First-principles data

Formula	Space group	System	experiment	Method	Remark	Result
Ag-Ni-Sn compound Ag2NiSn	Pmn2_1	-	-	vdW-DF-C09	-	density of states within about 0.2 eV of the Fermi level 0.454 states/eV per atom
Sr4Fe2NiPtO12	I4/mmm	-	-	DFT-PBE	-	density 6.351 g/cm³; mean distance to the nearest neighbour 2.075 Å; lattice constant a 5.536 Å; lattice constant c 15.49 Å; mean distance from Ni to its 6 nearest neighbours 1.966 Å; mean distance from Pt to its 6 nearest neighbours 1.985 Å
SbSn2	P2	-	-	DFT-PBE	-	formation energy 0.05 eV per atom
ordered In0.5Ga0.5N	Cm	(010) facet, 5.0 Å film	-	PET-MAD-S 1.6 (machine-learned potential)	-	surface energy 1.61 J/m²
rock-salt TiN	Fm-3m	(001) surface, 4.2 Å film	-	LDA (VWN)	-	density of states within about 0.2 eV of the Fermi level 0.566 states/eV per atom
α-SnSe	-	2D slab, 2 layers	-	DFT (LDA)	-	cleavage energy 0.43 J/m²
ZrPtSi2 (zirconium platinum silicide)	Pmn2_1	(100) facet, 8.1 Å film	-	DFT (LDA)	-	work function 4.37 eV
Al3P2As	P3m1	(11-20) facet, 9.8 Å film	-	PBE+D3(BJ)	-	ionization energy 5.52 eV
γ-TaNO	-	-	volume 13.51 Å³/atom (diffraction)	PET-MAD-S 1.6 (machine-learned potential)	-	volume 13.4 Å³ per atom
InGa2AlSb4	R3m	(11-20) surface, 6.6 Å film	-	PET-OMat-S (machine-learned potential)	-	surface energy 0.44 J/m²
Pt	Fm-3m	Ag substituting for Pt, 1 in 27	-	DFT-PBE	-	substitution energy 0.12 eV
Ge4H	-	2D slab, with Br for the outermost H	-	DFT-r2SCAN	-	ionization energy 5.61 eV
HfSiO4	I4_1/amd	neutral Si-on-Hf antisite defect (Si_Hf), 36-atom cell	undoped HfSiO4 (amorphous): band gap 6.0 eV	HSE06@PBE	-	computed widest gap near the Fermi level 5.103 eV; computed gap between filled and empty levels 5.103 eV
Ta2ZnS4 (tantalum zinc sulfide)	P-3m1	2D slab, 2 layers	-	DFT-r2SCAN	doubtful	density of states within about 0.2 eV of the Fermi level 0.073 states/eV per atom
ordered In0.5Al0.5N	P3m1	(11-20) facet, 8.3 Å film	-	PBE+D3	-	electron affinity 4.33 eV
GaSb-I	-	(110) facet, 17.6 Å film	-	PET-OMat-S+D3(BJ) (machine-learned potential)	-	surface energy 0.66 J/m²
Ni-Ag-Cu compound NiAgCu2	P4mm	-	-	DFT-PBEsol	-	elastic Debye temperature 313.0 K
cubic Laves phase SrPd2	-	-	-	DFT-PBE	-	density of states within about 0.4 eV of the Fermi level 0.454 states/eV per atom
fcc Ni	-	(001) facet, 6.9 Å film	Ni (Fm-3m): mean surface energy 1.94 J/m² (at melting point, in vacuum, zero creep)	MACE-MPA-0 (machine-learned potential)	-	surface energy 3.18 J/m²
Sc-Co-Rh compound ScCoRh	Imma	-	-	DFT-PBE	-	density 7.629 g/cm³; mean distance to the nearest neighbour 2.599 Å; mean distance from Co to its 6 nearest neighbours 2.482 Å
ordered Ga0.4Al0.6As0.8Sb0.2	Cm	neutral As vacancy defect (Vac_As) (site 2 of 4), 30-atom cell, from the pure elements	-	PET-OMat-S (machine-learned potential)	-	formation energy 3.79 eV
cubic InN	-	neutral Cu in an interstitial position (Cu_i), 32-atom cell, N-rich	-	revTPSS	doubtful: it includes the strain energy of another functional's geometry	formation energy 2.29 eV
Y2ScAlO6 (yttrium scandium aluminum oxide)	-	(11-20)-cut slab, about 8 Å thick, with S for the outermost O	-	HSEsol	-	ionization energy 7.97 eV
BaPd2As2 (barium palladium arsenide)	P2/m	neutral Ba vacancy defect (Vac_Ba), 30-atom cell	-	optB88-vdW	-	density of states within about 0.4 eV of the Fermi level 0.505 states/eV per atom